DFT results

DFT (r2SCAN) predicts that Be1 Ge1 K2 Te4 (space group I-4) ((001) biaxial strain, ε = +2%) has a lattice constant a of 7.910 Å, a lattice constant c of 8.779 Å, a density of 4.053 g/cm³, a mean distance to the nearest neighbour of 2.771 Å, a shortest distance from Te to its first shell of neighbours of 2.469 Å and a longest distance from Te to its first shell of neighbours of 2.631 Å.
DFT (r2SCAN) gives M'-LuTaO4 (space group P2/c) a lattice constant a of 5.054 Å, a lattice constant b of 5.426 Å, a lattice constant c of 5.232 Å, a density of 9.772 g/cm³, a mean distance to the nearest neighbour of 1.965 Å and a β of the conventional cell of 96.05 °. Experiment gives LuTaO4 (P2/c) a = 5.237, b = 5.424, c = 5.058 Å (M'-type fergusonite, P2/a, ceramic, P2/a setting, powder XRD, on the paper's own axes). Experiment gives LuTaO4 (phase not stated) a density of 9.75 g/cm³.
DFT (r2SCAN) gives pyrite-type PtO2 a lattice constant a of 4.919 Å, a density of 12.67 g/cm³ and a mean distance to the nearest neighbour of 2.010 Å. Measurements on PtO2 (phase not stated) find a density of 10200 kg/m³ (298 K).
r2SCAN+rVV10 gives Cl1 I1 Pb1 (space group P-1) a lattice constant a of 4.551 Å, a lattice constant b of 6.248 Å, a lattice constant c of 8.128 Å, a density of 5.831 g/cm³, a mean distance to the nearest neighbour of 2.959 Å and a mean distance from Pb to its 7 nearest neighbours of 3.178 Å.
DFT (r2SCAN) predicts that monoclinic AlNbO4 has a lattice constant a of 12.13 Å, a lattice constant b of 3.764 Å, a lattice constant c of 6.481 Å, a density of 4.334 g/cm³, a mean distance to the nearest neighbour of 1.858 Å and a β of the conventional cell of 107.8 °. As measured, it has a = 12.156, b = 3.735, c = 6.489 Å (X-ray powder diffraction, on the paper's own axes).
DFT (r2SCAN) gives Ga1 In3 N7 Sc3 (space group R3m) ((0001) biaxial strain, ε = -1%) a lattice constant a of 3.176 Å, a lattice constant c of 55.06 Å, a density of 6.704 g/cm³, a mean distance to the nearest neighbour of 2.237 Å, a shortest distance from Ga to its first shell of neighbours of 2.172 Å and a longest distance from Ga to its first shell of neighbours of 2.174 Å.
DFT (r2SCAN) gives CaWO4 (space group I41/a) (+1.5% biaxial strain in the (001) plane) a lattice constant a of 5.321 Å, a lattice constant c of 11.22 Å, a density of 6.017 g/cm³, a mean distance to the nearest neighbour of 1.897 Å, a shortest distance from O to its first shell of neighbours of 1.791 Å and a longest distance from O to its first shell of neighbours of 1.791 Å. As measured, unstrained CaWO4 (I41/a) has a density of 6060 kg/m³. As measured, unstrained CaWO4 (scheelite, I41/a) has a = 5.242, c = 11.372 Å (298 K, X-ray diffraction).
DFT (r2SCAN) predicts that wurtzite AlP ((0001) biaxial strain, ε = +0.8%) has a lattice constant a of 3.893 Å, a lattice constant c of 6.323 Å, a density of 2.320 g/cm³, a mean distance to the nearest neighbour of 2.379 Å, a shortest distance from P to its first shell of neighbours of 2.379 Å and a longest distance from P to its first shell of neighbours of 2.380 Å. Experiment gives unstrained AlP (cubic, F-43m) a density of 2.4 g/cm³ (300 K).